At the r2SCAN+U level, MnSnO4 (Cmmm, orthorhombic) shows a D_calc of 6.15 g/cc and a ΔE vs. competing phases of 57 meV per atom.
At the HSE06 level, Li2Sn(OH)6 (P21/c) shows a calculated VBM–CBM gap of 5.92 eV.
At the r2SCAN level, the (221) surface of L12 TaRh3 (Pm-3m) shows a surface energy per unit area of 2.83 J/m².
At the r2SCAN+U level, BiNiO(AsO4) (P-1, triclinic) shows a shear modulus of 41 GPa and an E of 104 GPa.
At the r2SCAN level, KYMnWO6 (P21, monoclinic) shows an average volume per atom of 12.5 A^3/atom.
At the r2SCAN level, TaBeGa (P63/mmc) shows a D_calc of 10.72 g/cc, a ΔE vs. competing phases of 139 meV per atom, an E_coh per atom of 5.05 eV/atom and a DOS at the Fermi level of 0.19 per eV per atom.
According to r2SCAN, MnRh4Ge2(0001) surface (R-3m, rhombohedral) has a surface energy per unit area of 1.54 J/m².
At the r2SCAN+rVV10 level, RbAgHfTe3 (P21/m) shows an average volume per atom of 31.8 A^3/atom. Experimentally, RbAgHfTe3 (P21/m) has a volume of 31.51 Å³/atom (diffraction).
According to r2SCAN+rVV10, AgCuCdSiTe4 (I-4) has a D_calc of 5.85 g/cc, a ΔE vs. competing phases of 12 meV per atom and an E_coh per atom of 3.13 eV/atom.
According to r2SCAN, ZnBeTe2 (P-4m2, tetragonal) has a D_calc of 5.36 g/cc, a ΔE vs. competing phases of 19 meV per atom and an E_coh per atom of 2.95 eV/atom.
According to r2SCAN, Be2TeSe(11-20) surface (R3m, rhombohedral) has an IP of 5.60 eV.
At the r2SCAN+U+rVV10 level, CaCo4(TeO3)4Br2 (C2/c, monoclinic) shows a B_0 of 43 GPa.